Simulation summary

In5NP2As2 (R3m), (11-20) surface, 8.3 Å film by RPBE => ionization potential 4.94 eV
Li6ZnCl8 (Fm-3m), neutral Cl vacancy (6-fold site), 30-atom cell by PBEsol+D3 => net spin moment of the cell 0.979 μB, largest spin moment on one atom 0.014 μB
eta-Hf3N2 (R-3m), W substituting for Hf (3-fold site), 1 in 21 by DFT-PBE => lattice constant a 3.207 Å, lattice constant c 23.23 Å, mean distance from the doped site to its 3 nearest neighbours 2.281 Å, change in volume per atom -1.166 %
orthorhombic MgSiN2 (Pna2_1, no. 33), neutral Si interstitial, 32-atom supercell, referenced to the pure elements by AM05 (remark: doubtful: it includes the strain energy of another functional's geometry) => formation energy 7.88 eV
rhombohedral PbBr2 (R-3m, no. 166) by DFT-HSE06 => calculated smallest direct gap 3.355 eV [experimental value: PbBr2 (Pnma): band gap 4.1 eV (8 K, two-photon excitation spectroscopy)]
Ag (Fm-3m), (110) surface, 4.4 Å film by DFT-PBEsol (remark: doubtful: it includes the strain energy of another functional's geometry) => surface energy 1.22 J/m2 [experimental value: Ag (Fm-3m): mean surface energy 1.14 J/m²]
La2Pd4AsP3 (Amm2) by DFT-PBE (remark: doubtful: it includes the strain energy of another functional's geometry) => formation energy -0.96 eV/atom
AuInSe2 (R3m) by PET-OMAD-S (machine-learned potential) => lowest optical phonon at the zone centre (negative if imaginary) 35.00 cm⁻¹
cubic Cs2SeBr6 (111) surface (Fm-3m, no. 225), d_slab = 18.5 Å by DFT-r2SCAN => ionization potential 6.44 eV
hexagonal La5Sb3 (P6_3/mcm, no. 193), Sr-on-La substitution (8-fold site), 1 of 20 replaced by DFT-r2SCAN => lattice constant a 9.576 Å, lattice constant c 6.715 Å, mean distance from the doped site to its 8 nearest neighbours 3.429 Å, change in volume per atom 0.403 %
cubic ZrVMnOs (110) surface (F-43m, no. 216), d_slab = 8.8 Å by DFT-PBE (remark: doubtful) => mean distance to the nearest neighbour 2.490 Å, distance between the film's outermost nuclei 7.123 Å, shortest distance between two atoms 2.396 Å
trigonal CdZn5O6 (P3m1, no. 156) by PBE0@PBE => calculated widest gap near the Fermi level 2.429 eV, calculated gap between filled and empty levels 2.429 eV
Ti3CN2 (I4/mmm) by DFT-r2SCAN => lattice constant a 3.014 Å, lattice constant c 12.85 Å
LaNbO4 (I41/a), (001) surface, 11.5 Å film by DFT-PBEsol => mean distance to the nearest neighbour 1.952 Å, distance between the film's outermost nuclei 10.36 Å, shortest distance between two atoms 1.822 Å
tetragonal SrHfO3 (I4/mcm), (100) surface, 5.7 Å film by DFT-r2SCAN => electron affinity 1.31 eV
InGaS3 (Cm), (010) surface, 3.8 Å film by DFT-PBEsol (remark: doubtful: it includes the strain energy of another functional's geometry) => surface energy 0.32 J/m2
InAl3AsSb3 (R3m), Hg substituting for In, 1 in 4 by DFT-r2SCAN => lattice constant a 4.323 Å, lattice constant c 43.00 Å, mean distance from the doped site to its 4 nearest neighbours 2.758 Å, change in volume per atom -0.537 %
trigonal ScCu2GaO4 (11-20) surface (P-3m1, no. 164), d_slab = 7.7 Å by DFT (LDA) => ionization potential 4.75 eV
chernovite-(Y) (YAsO4), (110) facet, d_slab = 5.0 Å by HSE06@PBE => calculated smallest direct gap 5.500 eV
monoclinic Zr2As3PS12 (Pm, no. 6) by DFT-PBE => density 2.695 g/cm³, mean distance to the nearest neighbour 2.186 Å, lattice constant a 7.146 Å, lattice constant b 9.626 Å, lattice constant c 7.374 Å, β of the conventional cell 91.56 °
monoclinic Pt2SSe3 (P2/m, no. 10), two-dimensional (2D) nanosheet, 1-layer by rev-vdW-DF2 => formation energy -0.30 eV/atom
tetragonal TiN (I4/mmm, no. 139), B-on-N substitution, 1-in-16 doping, with -1% equibiaxial strain parallel to (001) by DFT-PBEsol => density of states within about 0.4 eV of the Fermi level 0.381 states/eV per atom
MgZnO2 (P-6m2), N substituting for O (next to 3 Mg and 2 Zn), 25% N by DFT-PBE (remark: doubtful: the moment doesn't fit the electron count, so bands are partly filled on this k-mesh) => net spin moment of the cell 0.885 μB, largest spin moment on one atom 0.556 μB
Ti2CN (P-3m1) by PET-MAD-S 1.6 (machine-learned potential) => volume 9.8 Å³/atom
InTaS2Se2 (Pm) by PBE+D3(BJ) => lattice constant a 5.830 Å, lattice constant b 3.606 Å, lattice constant c 6.678 Å
monoclinic MnVSi2 (100) surface (P2_1, no. 4), d_slab = 4.6 Å by DFT (LDA) => electron affinity 4.77 eV
NbSiC2 (P63mc), (11-20) surface, 6.4 Å film by DFT-PBEsol => surface energy 1.66 J/m2
rhombohedral Zr2Ti3N5 (R-3m, no. 166) by DFT-r2SCAN => density of states within about 0.4 eV of the Fermi level 0.382 states/eV per atom
InAuSb2 (R3m), (11-20) surface, 6.8 Å film by DFT-PBEsol => electron affinity 3.96 eV
hexagonal Mo2N (10-10) surface (P6_3/mmc, no. 194), d_slab = 7.5 Å by PET-OMat-S (machine-learned potential) => surface energy 2.42 J/m2
rhombohedral ScAlO3 (11-20) surface (R3c, no. 161), d_slab = 5.1 Å by DFT-PBE => electron affinity 2.97 eV
monoclinic AgAu3In4N4I4 (C2, no. 5) by PET-MAD-S 1.6 (machine-learned potential) => volume 24.3 Å³/atom